{"formula": "CoPt3O6", "sg": "Cmmm", "case": "at 8 GPa", "xc": "r2SCAN+rVV10", "remark": "not the ground state", "total magnetic moment per atom [μB/atom]": 0.30}
{"formula": "ordered Zn₀.₅Cd₀.₂₅Hg₀.₂₅S₀.₇₅Se₀.₂₅", "sg": "Pm", "case": "(001) plane strained biaxially by -1.2%", "xc": "PBEsol", "average volume per atom [Å³ per atom]": 22.4}
{"formula": "Ni2GaSi", "sg": "P4/mmm", "xc": "PET-OMat-S (machine-learned potential)", "Voigt–Reuss–Hill shear modulus [GPa]": 44.40, "Young's modulus E in the Hill approximation [GPa]": 121.6, "second-order elastic constant C11 [GPa]": 211.7, "second-order elastic constant C12 [GPa]": 140.2, "second-order elastic constant C13 [GPa]": 129.5, "second-order elastic constant C33 [GPa]": 185.6}
{"formula": "Mn4S3Se", "sg": "Cm", "xc": "PBEsol+DMFT", "remark": "not the ground state", "largest lasting magnetic moment of any d shell in the paramagnetic regime [μB]": 4.803, "largest unscreened (instantaneous) d-shell local moment [μB]": 4.823}
{"formula": "zincblende SiC", "xc": "LDA", "calculated energy gap [eV]": 1.35, "expt.": "band gap = 2.42 eV (zincblende, 300 K, indirect)"}
{"formula": "Mo₆B₃C", "sg": "Amm2", "case": "(001) plane strained biaxially by -1.5%", "xc": "SevenNet-0 (machine-learned potential)", "remark": "without LO-TO splitting", "top zone-centre optical mode [cm^-1]": 685}
{"formula": "BaSe₃", "sg": "P4/mbm", "xc": "r²SCAN", "directional harmonic mean hole mass ⟨1/m_h*⟩⁻¹ [mₑ]": 0.698, "total energy with respect to the P4̄21m structure [meV per atom]": 97.67}
{"formula": "rocksalt MgTe", "case": "+4.5% biaxial strain in (111), no Poisson relaxation", "xc": "PET-OMat-S+D3(BJ) (machine-learned potential)", "E_strain [meV per atom]": 37.84, "average of the two in-plane principal stresses (tension taken as positive) [GPa]": 4.693}
{"formula": "Be₃MgS₂Se₂", "sg": "R3m", "xc": "LAK", "remark": "doubtful: it includes the strain energy of another functional's geometry", "formation energy [eV/atom]": -1.05}
{"formula": "KBaTi2O6", "sg": "Fm-3m", "xc": "r²SCAN", "ρ [g/cc]": 4.909, "mean nearest-neighbour (NN) spacing [Å]": 2.146, "unit-cell edge length a [Å]": 7.927, "average distance from the Ti site to its 6 nearest neighbors [Å]": 1.982}
{"formula": "ZnGeP₂", "sg": "C222", "xc": "HSE06", "average volume per atom [Å³ per atom]": 20.1, "expt.": "ZnGeP2 (I-42d): volume = 20.05 Å³/atom (diffraction)"}
{"formula": "MgZr3Ti2", "sg": "P4/mmm", "xc": "PBEsol+DMFT", "largest lasting magnetic moment of any d shell in the paramagnetic regime [μB]": 0.165, "largest unscreened (instantaneous) d-shell local moment [μB]": 1.643, "mass enhancement factor": 1.087}